Calculated properties

When a (112̄0)-oriented InGaPAs surface [R3m] (8.1 Å thick layer) is calculated with LDA, the conduction band minimum below the vacuum level is 4.2 eV.
When a (112̄0)-oriented HgZnO₂ surface [P3m1] (5.1 Å thick layer) is calculated with r2SCAN+D4, the conduction band minimum below the vacuum level is 4.4 eV.
We ran PBE0@PBE on a (110)-oriented table salt surface (18.1 Å thick layer) and found that its conduction band minimum below the vacuum level is 1.3 eV. Experiment gives NaCl (Fm-3m) an electron affinity of 0.8 eV (published photoelectric threshold minus luminescence-excitation gap).
When the (100) surface of Ga2AlAs3 [Imm2] (8.1 Å film) is calculated with PBE+D3(BJ), the conduction band minimum below the vacuum level is 3.9 eV.
We ran PBEsol on a (110)-oriented gallium(III) phosphide surface (15.6 Å thick layer) and found that its conduction band minimum below the vacuum level is 4.3 eV. In experiments on it, the electron affinity is 3.45 eV (single crystal, (110) face, cleaved surface, approximate preliminary value, photoemission).
We ran LDA on the (110) surface plane of thortveitite (scandium disilicate) (15.1 Å thick layer) and found that its conduction band minimum below the vacuum level is 3.4 eV.
We ran HSE06 on a (010) film of SrCl2 (about 13 Å thick) and found that its conduction band minimum below the vacuum level is 2.1 eV.
When a (100)-oriented α-cristobalite-like carbon dioxide surface (8.0 Å thick layer) is calculated with LDA, the conduction band minimum below the vacuum level is 4.1 eV.
We ran PBEsol on a slab cut parallel to the (101̄0) plane of zinc(II) selenide (t ≈ 10 Å, outermost Se atoms replaced with S) and found that its conduction band minimum below the vacuum level is 4.0 eV.
When a (100)-oriented KAg₂AsO₄ surface [I4̄2m] (5.9 Å thick layer) is calculated with PBEsol, the conduction band minimum below the vacuum level is 4.4 eV.
When a slab cut parallel to the (112̄0) plane of InAl₂N₃ (~10 Å thick, indexed on the ordered crystal's axes, outermost In replaced by Ga) is calculated with r2SCAN, the conduction band minimum below the vacuum level is 3.8 eV.
We ran r2SCAN on a (010)-oriented Cd₂HgSTe₂ surface [Imm2] (8.9 Å thick layer) and found that its conduction band minimum below the vacuum level is 4.2 eV.
We ran HSE06@PBE on a (111)-oriented alpha-lithia surface (16.0 Å thick layer) and found that its conduction band minimum below the vacuum level is 0.9 eV.
When a free-standing 2D crystal of WMoSO₃ is calculated with PBEsol (remark: doubtful), the conduction band minimum below the vacuum level is 4.0 eV.
We ran HSE06@PBE on a free-standing 2D crystal of As₄Se₃S₃ (remark: doubtful) and found that its conduction band minimum below the vacuum level is 3.4 eV.
We ran PBE+D3(BJ) on a free-standing 2D crystal of Ga₂TeSe [R3m] (N = 4 layers) (remark: doubtful) and found that its conduction band minimum below the vacuum level is 3.9 eV.
We ran PBE on a (110)-oriented aluminum antimonide surface (13.2 Å thick layer) and found that its conduction band minimum below the vacuum level is 4.1 eV. When the (110) surface of AlSb (F-43m) is measured, the electron affinity is 3.6 eV ((110) face, photoelectric threshold minus the band gap).
When the (010) surface of Sr3Fe2O5 [Immm] (3.8 Å film) is calculated with r2SCAN, the conduction band minimum below the vacuum level is 1.5 eV.
When the (001) surface of scheelite-type PbWO4 [I41/a] (6.0 Å film) is calculated with PBE, the conduction band minimum below the vacuum level is 3.6 eV.
We ran HSEsol on a sheet of Sn2Pt2Se3S5 (remark: doubtful) and found that its conduction band minimum below the vacuum level is 4.6 eV.
When the (100) surface of HfSnO4 [Cmmm] (10.2 Å film) is calculated with MS2, the conduction band minimum below the vacuum level is 6.0 eV.
When a (001)-oriented magnesia surface (8.5 Å thick layer) is calculated with PBEsol+D3(BJ), the conduction band minimum below the vacuum level is 1.7 eV. Experiment gives MgO (rocksalt, Fm-3m) an electron affinity of 0.85 eV (300 K).
We ran RPBE on a (101̄0)-oriented wurtzite boron phosphide surface [P6₃mc] (16.6 Å thick layer) and found that its conduction band minimum below the vacuum level is 4.3 eV.
We ran r2SCAN+rVV10 on a slab cut parallel to the (001) plane of silver(I) chloride (ca. 11 Å thick) and found that its conduction band minimum below the vacuum level is 4.1 eV.